Simulation summary

InAlB2P4 (space group Pmm2) by hybrid DFT (HSE06) -> unit cell dimension a 3.526 angstrom, length of lattice vector b 7.059 angstrom, c-axis length 5.373 angstrom, density ρ 3.568 g/cc, mean nearest-neighbour distance 2.141 angstrom, shortest center-to-vertex distance in the B coordination polyhedron 2.047 angstrom
tetragonal Sc2TiInO (space group No. 123) by r2SCAN+D3(BJ) -> density of states within about 0.2 eV of the Fermi energy 0.662 states/eV per atom, spin polarization near EF 6.23 %, largest single-site spin moment (m_max) 0.729 μ_B
rhombohedral B7NP6 (space group No. 146), using the B7NAs6 cell parameters by SCAN0 -> theoretical band gap 3.33 eV
monoclinic AgHBrI (space group No. 6) by DFT-LDA -> theoretical lowest direct bandgap 1.567 eV
tetragonal La4ZrPb3O4 (space group No. 107) by GAM -> theoretical band gap 0.00 eV
tetragonal Li2BaTe2 (space group No. 139) by DFT (PBEsol) -> elastic stiffness constant C13 19.47 GPa, elastic stiffness constant C33 57.15 GPa, elastic stiffness constant C44 15.55 GPa, VRH Poisson's ratio 0.261, polycrystalline longitudinal sound velocity 3.412 km s⁻¹, isotropic aggregate VS 1.939 km s⁻¹
Ca2GeSi (space group Amm2) by SCAN -> formation energy from the elements -0.64 eV per atom
orthorhombic Ca2InPN4 (space group No. 31) by PBEsol+D3(BJ) (remark: doubtful: it includes the strain energy of another functional's geometry) -> formation energy from the elements -0.92 eV per atom
tetragonal Ta2WRu2 (space group No. 107) by mBEEF -> density of states within about 0.2 eV of the Fermi energy 1.314 states/eV per atom
AuGaTe2 (space group I-42d) by DFT (PBEsol) -> frequency of the lowest Γ-point optical mode (negative values denote imaginary frequencies) 23.82 cm-1
InN (indium nitride), [1-100], [0001] shear strain component = +4.5% by PET-OMAD-S (machine-learned potential) (remark: without LO-TO splitting) -> highest-frequency Γ mode without LO–TO splitting 553 cm-1; vs observed: InN (F-43m): highest zone-centre phonon 457 cm⁻¹ (film, Raman scattering)
ST12 silicon by DFT (r2SCAN) -> density ρ 2.539 g/cc, mean nearest-neighbour distance 2.370 angstrom, unit cell dimension a 5.669 angstrom, c-axis length 6.857 angstrom, mean separation ⟨d⟩ between silicon and its 4 closest neighbors 2.377 angstrom; vs observed: Si (P43212): a = 5.69, c = 6.77 Å (nanostructure, selected-area electron diffraction); Si (phase not stated): density 2.33 g/cm³ (77 K)